| crystal | space group | theory | remark | result | expt. |
|---|---|---|---|---|---|
| ilmenite-type MnNiO3 | - | hybrid DFT (HSE06) | - | maximum local magnetic moment 2.56 Bohr magnetons; magnetic polarization J 0.25 T; energy by which FM order is favored over the best competing order -70 meV per magnetic atom | ordered moment 2.2 μB (for Mn, neutron diffraction), saturation magnetisation 0.126 T (ilmenite, 298 K) |
| triclinic W6Cu6BiBa11O36 | P1, no. 1 | hybrid DFT (HSE06) | - | maximum local magnetic moment 0.78 Bohr magnetons; magnetic polarization J 0.01 T | - |
| triclinic Ir4Cu4Ba7SbO24 | P1, no. 1 | r2SCAN+U | the magnetic order is undecided | maximum local magnetic moment 1.07 Bohr magnetons; magnetic polarization J 0.00 T; energy by which FM order is favored over the best competing order -12 meV per magnetic atom | - |
| TlBa6TiRu4O18 | P-3m1 | r2SCAN+rVV10 | the magnetic order is undecided | maximum local magnetic moment 1.28 Bohr magnetons; magnetic polarization J 0.00 T; Fermi-level spin polarization magnitude 0.00 %; energy by which FM order is favored over the best competing order -34 meV per magnetic atom | - |
| Na17CaMg18RhBi17 | P4mm | r2SCAN+rVV10 | the magnetic order is undecided | maximum local magnetic moment 0.11 Bohr magnetons; magnetic polarization J 0.01 T; Fermi-level spin polarization magnitude 93 % | - |
| Ca15Pd(O2)16 | I4/mmm | DFT (r2SCAN) | - | maximum local magnetic moment 1.04 Bohr magnetons; magnetic polarization J 0.00 T; energy by which FM order is favored over the best competing order -1 meV per magnetic atom | - |
| triclinic vanadium disulfide | P1, no. 1 | r2SCAN+U+rVV10 | the magnetic order is undecided | maximum local magnetic moment 1.25 Bohr magnetons; magnetic polarization J 0.21 T; Fermi-level spin polarization magnitude 71 %; energy by which FM order is favored over the best competing order 1 meV per magnetic atom | - |
| monoclinic Nb7NiS16 | P2/m, no. 10 | r2SCAN+rVV10 | the magnetic order is undecided | maximum local magnetic moment 0.38 Bohr magnetons; magnetic polarization J 0.00 T | - |
| orthorhombic Nb8Mn3O16 | Pmna, no. 53 | r2SCAN+U | the magnetic order is undecided | maximum local magnetic moment 4.23 Bohr magnetons; magnetic polarization J 0.50 T; Fermi-level spin polarization magnitude 42 %; energy by which FM order is favored over the best competing order 1 meV per magnetic atom | - |
| TaSeS | R3m | r2SCAN+rVV10 | the magnetic order is undecided | maximum local magnetic moment 0.32 Bohr magnetons; magnetic polarization J 0.13 T; Fermi-level spin polarization magnitude 48 %; energy by which FM order is favored over the best competing order 1 meV per magnetic atom | - |
| Mn2As | F-43m | DFT (r2SCAN) | - | maximum local magnetic moment 3.79 Bohr magnetons; magnetic polarization J 0.24 T; Fermi-level spin polarization magnitude 98 % | Mn2As (Cu2Sb (C38) type, P4/nmm): ordered moment 3.7 μB (for Mn, 298 K, A site, neutron diffraction) |
| KNa11Rh6F36 | R3 | DFT (r2SCAN) | the magnetic order is undecided | maximum local magnetic moment 0.58 Bohr magnetons; magnetic polarization J 0.00 T; energy by which FM order is favored over the best competing order -1 meV per magnetic atom | - |
| rhombohedral Cu31LaO48 | R3, no. 146 | r2SCAN+U | - | maximum local magnetic moment 0.89 Bohr magnetons; magnetic polarization J 0.03 T | - |
| trigonal ReUB4 | P-3m1, no. 164 | DFT (r2SCAN) | the magnetic order is undecided | maximum local magnetic moment 1.06 Bohr magnetons; magnetic polarization J 0.00 T; Fermi-level spin polarization magnitude 0.00 %; energy by which FM order is favored over the best competing order -0.9 meV per magnetic atom | - |
| triclinic Ag11AlTcO16P3 | P1, no. 1 | DFT (r2SCAN) | - | maximum local magnetic moment 2.06 Bohr magnetons; magnetic polarization J 0.00 T; energy by which FM order is favored over the best competing order -1 meV per magnetic atom | - |
| triclinic Nb5Ga23BePO48 | P1, no. 1 | DFT (r2SCAN) | the magnetic order is undecided | maximum local magnetic moment 0.40 Bohr magnetons | - |
| trigonal Pa2C | P-3m1, no. 164 | DFT (r2SCAN) | the magnetic order is undecided | maximum local magnetic moment 0.26 Bohr magnetons; magnetic polarization J 0.22 T; Fermi-level spin polarization magnitude 26 %; energy by which FM order is favored over the best competing order 3 meV per magnetic atom | - |
| SmFe2Si2 | I4/mmm | DFT (r2SCAN) | 4f moments left out | maximum local magnetic moment 2.64 Bohr magnetons; magnetic polarization J 0.73 T; Fermi-level spin polarization magnitude 16 %; energy by which FM order is favored over the best competing order 33 meV per magnetic atom | - |
| monoclinic nickel gallate | P21/m, no. 11 | r2SCAN+U | - | maximum local magnetic moment 1.66 Bohr magnetons; magnetic polarization J 0.00 T; energy by which FM order is favored over the best competing order -73 meV per magnetic atom | - |
| Sc2Fe3Ir | R-3m | DFT (r2SCAN) | - | maximum local magnetic moment 2.76 Bohr magnetons; magnetic polarization J 0.84 T; Fermi-level spin polarization magnitude 29 %; energy by which FM order is favored over the best competing order 174 meV per magnetic atom | - |
| monoclinic MoTa2O6 | C2/m, no. 12 | r2SCAN+U | - | maximum local magnetic moment 2.40 Bohr magnetons; magnetic polarization J 0.00 T; energy by which FM order is favored over the best competing order -2.1 meV per magnetic atom | - |
| BeCr2O4 | Pnma | r2SCAN+U | - | maximum local magnetic moment 2.46 Bohr magnetons; magnetic polarization J 0.00 T; energy by which FM order is favored over the best competing order -13 meV per magnetic atom | ordered moment 2.75 μB (for Cr, 4.2 K, Cr II site) |
| orthorhombic In4MnON4 | Cmc21, no. 36 | r2SCAN+rVV10 | - | maximum local magnetic moment 3.93 Bohr magnetons; magnetic polarization J 0.00 T; energy by which FM order is favored over the best competing order -67 meV per magnetic atom | - |
| triclinic CuWO4 | P-1 | r2SCAN+U+rVV10 | - | maximum local magnetic moment 0.68 Bohr magnetons; magnetic polarization J 0.00 T; energy by which FM order is favored over the best competing order -14 meV per magnetic atom | ordered moment 0.67 μB (for Cu) |